Calculated properties

## CdZn₃O₄ in Cm, at 4 GPa
MACE-MPA-0 (machine-learned potential) results
atomic volume: 13.0 A^3/atom

## V₂CP in P4/mmm
PET-MAD-S 1.6 (machine-learned potential) results
atomic volume: 11.5 A^3/atom

## GeSi₂ in P3̄m1
PBE0 results
theoretical energy gap: 1.90 eV

## ScZnTlC₂ in P4̄m2, at 15 GPa
GGA-PBE results
remark: doubtful
DOS near EF (about ±0.2 eV): 0.091 states/eV per atom

## HfSSe in P3m1
PET-OMAD-S+D3(BJ) (machine-learned potential) results
atomic volume: 21.4 A^3/atom

## YAlN₂ in C2/m
GGA-PBE results
remark: without LO-TO splitting
highest-frequency Γ mode without LO–TO splitting: 782 1/cm

## orthorhombic MgSiN₂
mBJ results
theoretical minimum direct energy gap: 5.698 eV
lab value: MgSiN2 (Pna21): smallest direct gap 6.35 eV (film, optical transmittance)

## NbWHf2O8 in Cm
r2SCAN+D3(BJ)-ATM results
remark: doubtful
DOS near EF (about ±0.4 eV): 0.200 states/eV per atom

## Cr4Al13Si4 in F-43m
GGA-PBE results
length of lattice vector a: 10.90 angstrom
lab value: a = 10.9 Å

## cubic BaZrO₃, +1% biaxial strain in the (111) plane
GW (G0W0@PBEsol) results
theoretical energy gap: 4.55 eV
lab value: unstrained BaZrO3 (cubic perovskite, Pm-3m): band gap 5.3 eV

## BiOCl in Pnma
MACE-MPA-0+D3(BJ) (machine-learned potential) results
atomic volume: 19.3 A^3/atom
lab value: BiOCl (P4/nmm): volume 18.59 Å³/atom (diffraction)

## Cd₂SeS in F4̄3m
SevenNet-0 (machine-learned potential) results
energy relative to the P4̄m2 ordering: 2.584 meV atom⁻¹